HSE06 hybrid DFT gives La2InCu in Fm-3m, no. 225 (remark: without LO-TO splitting) a highest Γ-point phonon frequency of 118 cm-1. DFT (PBEsol) gives PdIn in Pm-3m, no. 221 (+2% biaxial strain in the (111) plane) (remark: without LO-TO splitting) a highest Γ-point phonon frequency of 160 cm-1. DFT (PBEsol) predicts that BaMgSi3 in I-4m2, no. 119 (remark: without LO-TO splitting) has a highest Γ-point phonon frequency of 333 cm-1. r2SCAN+D3(BJ)-ATM predicts that Hf3SnO8 in I-42m, no. 121 (remark: without LO-TO splitting) has a highest Γ-point phonon frequency of 731 cm-1. SevenNet-0 (machine-learned potential) gives ZrC in P6/mmm, no. 191 (remark: without LO-TO splitting) a highest Γ-point phonon frequency of 780 cm-1. r2SCAN meta-GGA gives PtN2 in Pa-3 (+2.4% biaxial strain in the (001) plane, other dimensions held) (remark: without LO-TO splitting) a highest Γ-point phonon frequency of 863 cm-1. Measurements on unstrained PtN2 (Pa-3) find a highest zone-centre phonon of 892 cm⁻¹ (Raman). PET-OMat-S (machine-learned potential) predicts that tetragonal LaVO4 in I41/amd, no. 141 (remark: without LO-TO splitting) has a highest Γ-point phonon frequency of 838 cm-1. In experiments on LaVO4 (P21/c), the highest zone-centre phonon is 882 cm⁻¹ (single crystal, polarized Raman). HSE06 hybrid DFT predicts that VAu in P21/m, no. 11 (remark: without LO-TO splitting) has a highest Γ-point phonon frequency of 309 cm-1.